trigonal InGe₂SbTe₅ (P3m1) was studied in LDA (remark: doubtful: it includes the strain energy of another functional's geometry), where its formation energy per atom equals -0.13 eV/atom. cubic Cs₂CdPbH₆ (Fm-3m) was studied in GGA-PBEsol, where its formation energy per atom equals -0.01 eV/atom. Within GGA-PBE, monoclinic ZnCdSc₄Se₈ (C2) (remark: doubtful: it includes the strain energy of another functional's geometry) is found to have a formation energy per atom of -1.19 eV/atom. TaMoN2 (Imm2) was studied in r²SCAN, where its formation energy per atom equals -0.92 eV/atom. Within PBE+U, trigonal LiCoFeF₆ (P321) is found to have a formation energy per atom of -2.69 eV/atom. Within r²SCAN, hexagonal ScAuGe (P6₃mc) is found to have a formation energy per atom of -0.80 eV/atom. cubic FePd (iron palladium) (Pm-3m) was studied in GGA-PBEsol (remark: not the ground state), where its formation energy per atom equals 0.11 eV/atom. Within MACE-MPA-0 (machine-learned potential), monoclinic Ta₃V₃B₈ (Cm) is found to have a formation energy per atom of -0.79 eV/atom. rhombohedral In₂Ga₃N₅ (R3m) was studied in PET-OMat-S+D3(BJ) (machine-learned potential), where its formation energy per atom equals -0.32 eV/atom. Within PET-MAD-S 1.6 (machine-learned potential), tetragonal HfWCN (P4/mmm) is found to have a formation energy per atom of -0.74 eV/atom. orthorhombic Pt₂TiSi (Pmc2₁) was studied in PET-OMAD-S (machine-learned potential), where its formation energy per atom equals -0.86 eV/atom. Experiment gives TiFe2 (P63/mmc) a formation enthalpy of -81.6 kJ/mol (at 298 K, by solution calorimetry). Within GGA-PBEsol, C14 TiFe₂ (remark: doubtful) is found to have a formation energy per atom of -0.33 eV/atom.